| formula | space group | system | observed | method | remark | result |
|---|---|---|---|---|---|---|
| Sn4Ge3Si3 | Imm2, orthorhombic | [001] axis strained by +1.5%, remaining dimensions unchanged | - | GGA-PBE | - | electronic density of states near the Fermi level (within about 0.2 eV) 0.088 states/eV per atom; strain-induced change in total energy 1.525 meV atom⁻¹; longitudinal stress in uniaxial tension (+) or compression (−) 1.257 GPa |
| Cd2SSe | Cm, monoclinic | - | - | r²SCAN | - | formation enthalpy -0.77 eV/atom |
| bcc indium metal | - | - | - | DFT-LDA | - | electronic density of states near the Fermi level (within about 0.2 eV) 0.441 states/eV per atom; average Fermi velocity 15.53 10⁵ m/s; elastic stiffness c11 47.92 GPa; elastic stiffness c12 50.35 GPa; elastic stiffness c44 11.36 GPa |
| YInN2 | P4/mmm | -2% biaxial strain in the (001) plane | - | GGA-PBEsol | - | out-of-plane strain ε_⊥ for the (001) orientation 1.388 % |
| PbMgSe2 | R-3m | - | - | HSE | - | calculated energy band gap 1.23 eV |
| CsCl-type TiRu | - | - | volume = 14.42 Å³/atom (diffraction) | MACE-MPA-0 (machine-learned potential) | - | volume 14.6 Å³/atom |
| TiVS4 | P-3m1, trigonal | -2.4% equibiaxial strain in (0001) | - | PBE+D3(BJ) | - | volume 16.4 Å³/atom |
| Mn2Fe3Co3 | Pmm2, orthorhombic | - | - | GGA-PBEsol | doubtful | net spin moment 0.29 μB/atom |
| ZrVO4 | Pmc21 | - | - | r²SCAN | - | net spin moment 0.17 μB/atom |
| ZrTa3N4 | R-3m | at 2 GPa | - | SCAN | - | electronic density of states near the Fermi level (within about 0.2 eV) 0.399 states/eV per atom |
| ScCu2InO4 | C2/m | +1.5% uniaxial strain along [001] | - | GLLB-SC | doubtful | orientationally averaged effective hole mass (harmonic average) 3.395 m₀ |
| Pd3Ni5Si8 | Pm, monoclinic | -3% equibiaxial strain in (010) | - | GGA-PBE | - | volume 13.1 Å³/atom |
| TaNbC2 | P4/mmm, tetragonal | - | - | r²SCAN | - | electronic density of states near the Fermi level (within about 0.2 eV) 0.320 states/eV per atom; average Fermi velocity 9.104 10⁵ m/s |
| TiNbAl6 | Cmmm, orthorhombic | uniaxial strain ε = -0.5% along [100] | - | r²SCAN | - | volume 15.7 Å³/atom |
| MgLi5P | P4/mmm, tetragonal | - | - | GGA-PBE | doubtful: it includes the strain energy of another functional's geometry | formation enthalpy -0.31 eV/atom |
| TiSi4C5 | R3m | - | - | PET-OMat-S (machine-learned potential) | - | volume 11.1 Å³/atom |
| Cd3SeTe2 | I-4m2, tetragonal | - | - | DFT-LDA | - | shear modulus (VRH average) 15.44 GPa; Young's modulus (Voigt–Reuss–Hill average) 41.96 GPa; elastic stiffness c11 75.77 GPa; elastic stiffness c12 30.94 GPa; elastic stiffness c13 43.41 GPa |
| MgCoO2 | Pmc21 | - | - | rigid-ion Morse (force field) | not the ground state; without LO-TO splitting | highest phonon wavenumber at q = 0 (without LO–TO splitting) 614 cm-1 |
| Cs2PbSnBr6 | Fm-3m, cubic | uniaxial strain ε = +0.8% along [001] | - | HSE06@PBE | - | calculated energy band gap 1.49 eV |
| cubic Na3SbSe4 | I-43m | - | volume = 26.38 Å³/atom (diffraction) | MACE-MPA-0 (machine-learned potential) | - | volume 27.3 Å³/atom |
| gallium monoarsenide | P63mc, hexagonal | lattice parameters set to GaP values | - | GGA-PBEsol | - | lowest Γ-point phonon frequency excluding acoustic modes (imaginary reported as negative) 32.97 cm-1 |
| In2Al2As2SbP | P1, triclinic | P1 ordered phase, 67% dissimilar pairs | - | LAK | - | average electron effective mass 0.11 m₀ |
| HfZr3O8 | P-42m | -2% biaxial strain in the (110) plane | - | GGA-PBE | - | calculated energy band gap 4.12 eV |
| LiAlO2 | P41212 | +0.8% biaxial strain in the (001) plane | unstrained LiAlO2 (P41212): volume = 10.43 Å³/atom (345 K, diffraction) | rigid-ion Morse (force field) | - | volume 10.1 Å³/atom |
| CuAsPCl | P3m1, trigonal | - | - | DFT-LDA | - | elastic stiffness c33 59.20 GPa; elastic stiffness c44 14.53 GPa; VRH Poisson's ratio 0.337 |
| nickel monosilicide | Pmmn, orthorhombic | - | NiSi (Pnma): volume = 12.10 Å³/atom (diffraction) | GGA-PBE | - | volume 11.7 Å³/atom |
| TiMoRe2 | Fm-3m | -3% biaxial strain in the (110) plane | - | GGA-PBE | - | density ρ 14.57 g/cc; mean nearest-neighbor separation 2.624 angstrom; shortest center-to-vertex distance in the Mo coordination polyhedron 2.626 angstrom; longest Mo bond length in the first coordination shell 2.723 angstrom; out-of-plane strain ε_⊥ for the (110) orientation 2.505 % |
| Zr4RuPt3Si4 | Pm | - | - | SevenNet-0 (machine-learned potential) | - | volume 16.5 Å³/atom |
| molybdenum monophosphide | P63/mmc, hexagonal | - | MoP (P-6m2): density = 7.271 g/cm³ (X-ray) | GGA-PBEsol | - | a-axis lattice constant 3.206 angstrom; cell length c 12.73 angstrom; density ρ 7.442 g/cc; mean nearest-neighbor separation 2.437 angstrom |
| fluorite-type SnO2 | Fm-3m | - | SnO2 (P42/mnm): highest zone-centre phonon = 781 cm⁻¹ (Raman) | revPBE | without LO-TO splitting | highest phonon wavenumber at q = 0 (without LO–TO splitting) 502 cm-1 |
| CoCu | R-3m, rhombohedral | - | - | EAM (force field) | - | shear modulus (VRH average) 61.05 GPa; Young's modulus (Voigt–Reuss–Hill average) 159.9 GPa; elastic stiffness c11 253.1 GPa; elastic stiffness c12 102.7 GPa; elastic stiffness c13 74.07 GPa; elastic stiffness c33 256.5 GPa |
| WTiSe2Te2 | P-6m2, hexagonal | - | - | rev-vdW-DF2 | - | density ρ 7.615 g/cc; mean nearest-neighbor separation 2.663 angstrom; a-axis lattice constant 3.448 angstrom; cell length c 13.66 angstrom; average distance from the Ti site to its 6 nearest neighbors 2.749 angstrom |